[DFT (PBEsol)] HCoO2 in R-3m, (10-10) surface, 4.1 Å film: surface formation energy = 1.80 J/m²
[HISS] clinoenstatite-type MgGeO3: calculated largest spacing between adjacent energy levels near the Fermi level = 5.921 eV, calculated highest occupied to lowest unoccupied eigenvalue gap = 5.921 eV [measured: MgGeO3 (Pbca): optical gap = 5.68 eV (polycrystal, 295 K, diffuse reflectance)]
[r2SCAN meta-GGA] Nb2RhS6, neutral Va_Rh in a sheet, 45-atom simulation cell, with respect to the elemental phases: defect formation enthalpy ΔHf = 3.17 eV
[vdW-DF-cx] SbVO4 in I41md, #109, neutral vanadium on the Sb site, 24 atoms/cell: calculated largest spacing between adjacent energy levels near the Fermi level = 0.531 eV, calculated highest occupied to lowest unoccupied eigenvalue gap = 0.000 eV
[DFT-LDA] CaZn2AlSi(1 0 0) surface in Imm2, #44, slab thickness = 12.0 Å: vacuum work function = 4.03 eV
[r2SCAN meta-GGA] Tl2PbHfS4 in C2/c, #15, neutral S_i, 32 atoms/cell: largest host-atom relaxation distance = 0.614 Å
[PET-MAD-S 1.6 (machine-learned potential)] Fr2TaOCl5(1 0 0) surface in I4mm, #107, slab thickness = 10.6 Å: surface formation energy = 0.16 J/m²
[r2SCAN meta-GGA] Mg6Ga5N in R-3c, #167, neutral Va_Ga (10-fold site), 24-atom simulation cell, with respect to the elemental phases: defect formation enthalpy ΔHf = 0.61 eV
[DFT (PBEsol)] Pd5Ni in R32, Cd substituting for Pd (next to 3 Ni and 9 Pd), 1 in 20: electronic DOS in a window of about ±0.4 eV centered on the Fermi energy = 1.587 states/eV per atom, spin polarization near EF = -37.65 %, net magnetic moment of the simulation cell (spin only) = 8.643 Bohr magnetons, max. atomic spin moment ms = 0.929 Bohr magnetons
[r2SCAN+SOC] SrHf29Si18 in Cm, #8: electronic DOS in a window of about ±0.4 eV centered on the Fermi energy = 0.476 states/eV per atom
[WC] CsCl-type OsSi, Ru_Os, 1/16 substitution: electronic DOS in a window of about ±0.4 eV centered on the Fermi energy = 0.157 states/eV per atom
[optB86b-vdW+U] HCrO2 in Cc, #9, neutral Va_Cr, 32 atoms/cell (remark: doubtful: the moment doesn't fit the electron count, so bands are partly filled on this k-mesh): net magnetic moment of the simulation cell (spin only) = 1.836 Bohr magnetons, max. atomic spin moment ms = 2.892 Bohr magnetons
[r2SCAN meta-GGA] Ti4VGe3(1 0 1) surface in I4/mcm, #140, slab thickness = 11.1 Å: electronic DOS in a window of about ±0.2 eV centered on the Fermi energy = 0.885 states/eV per atom
[DFT (PBEsol)] In4SnO8 in C2/m, #12, neutral Va_In (4-fold site), 26 atoms/cell: net magnetic moment of the simulation cell (spin only) = 3 Bohr magnetons, max. atomic spin moment ms = 0.701 Bohr magnetons
[r2SCAN meta-GGA] ZrTi3Ta2Ge4 in Amm2, #38: bulk modulus B = 160 GPa
[r2SCAN meta-GGA] NiAg2Al3 in P-6m2, #187, neutral Va_Ni, 24 atoms/cell: mean outward relaxation of the nearest neighbours around the defect = -0.084 Å, largest host-atom relaxation distance = 0.087 Å
[HSE06 hybrid DFT] Ti4GaC2S(11-20) surface in P-6m2, #187, slab thickness = 4.7 Å: calculated energy gap = 0.00 eV
[r2SCAN+rVV10] SrCaB4C4 in I422, #97: hole effective mass (harmonic mean over directions) = 0.518 m_e
[MS-B86bl] HfSnS2Te2 in P3m1, #156: electronic DOS in a window of about ±0.4 eV centered on the Fermi energy = 0.290 states/eV per atom
[r2SCAN meta-GGA] AuSn4, (001) film, about 10 Å thick: calculated energy gap = 0.00 eV
[DFT (PBEsol)] HgIn4P4S in R3m, #160: elastic stiffness constant C13 = 39.65 GPa, elastic stiffness constant C33 = 120.8 GPa, elastic stiffness constant C44 = 25.33 GPa, Voigt-Reuss-Hill Poisson ratio ν_VRH = 0.306, isotropic aggregate VP = 4.412 km/s, isotropic aggregate VS = 2.332 km/s
[r2SCAN meta-GGA] La2AgCu in Pmn21, #31: lattice constant a = 4.801 Å, unit-cell edge length b = 7.731 Å, lattice parameter c = 5.779 Å, ρ = 6.954 g/cc, average nearest-neighbour interatomic distance = 2.931 Å, smallest interatomic separation = 2.804 Å
[PET-MAD-S 1.6 (machine-learned potential)] Sr4Pt4InGaSn6 in P1, #1: formation energy = -0.80 eV/atom
[DFT (PBEsol)] Ac4CuAg3O4SeS3 in Cm, #8: hole effective mass (harmonic mean over directions) = 0.505 m_e, Ac4Cu4O4SeS3–Ac4Ag4O4SeS3 mixing energy (I4mm endmembers as reference) = 10.34 meV per atom